First-principles data

DFT-PBE run on ZrSi2O6 (C222, No. 21), +3% shear deformation between [001] and [100] finished: total energy per atom referenced to zero strain = 0.863 meV/atom, shear stress component = 0.580 GPa
DFT-PBEsol run on Na6AsPS4Se4 (P1, No. 1) finished: maximum first-shell S–neighbour separation r_max = 2.199 Å
DFT-PBEsol run on half-Heusler PtHoSb finished: volume per atom = 23.3 Å³/atom
EAM (force field) run on Co2Fe3Ti (Cmmm, No. 65), biaxially strained by -2% in the (010) plane finished: total energy per atom referenced to zero strain = 10.38 meV/atom, half-trace of the in-plane stress tensor (compression negative) = -7.189 GPa
DFT-PBE run on GaIn3Se4, 2D form (remark: doubtful) finished: E_vac − E_VBM = 5.95 eV
SevenNet-0 (machine-learned potential) run on Nb2TaK3O9 (Cm, No. 8), biaxially strained by +1% in the (001) plane finished: volume per atom = 13.6 Å³/atom
LAK run on CaMg4Hf (P-6m2) finished: DOS within ~0.4 eV of E_F = 0.837 states/eV per atom
CHGNet 0.3.0 (machine-learned potential) run on ZnGaInO4 (R3m, No. 160), biaxially strained by -1% in the (0001) plane finished: volume per atom = 12.1 Å³/atom
DFT-PBEsol run on Al5As4Sb (I-4m2), -0.5% biaxial strain in the (001) plane finished: perpendicular strain ε_⊥ along the (001) normal = 0.511 %
GLLB-SC run on SnGeSb4Te8 (P1, No. 1) finished: reciprocal of the direction-averaged inverse hole effective mass = 0.141 mₑ
DFT-PBEsol run on rock-salt ZrN finished: DOS within ~0.2 eV of E_F = 0.327 states/eV per atom, Fermi-surface average of v_F = 10.35 10⁵ m/s, intraband plasma frequency ω_p (isotropic average) = 8.960 eV, directionally averaged resistivity–mean free path product = 6.551 10⁻¹⁶ Ω m² [lab value: ZrN (Fm-3m): plasma energy = 8.08 eV (film, Drude-Lorentz fit to a published dielectric function)]
DFT-PBE run on wurtzite CdTe finished: lowest zone-center optical phonon frequency (negative if imaginary) = 28.21 cm-1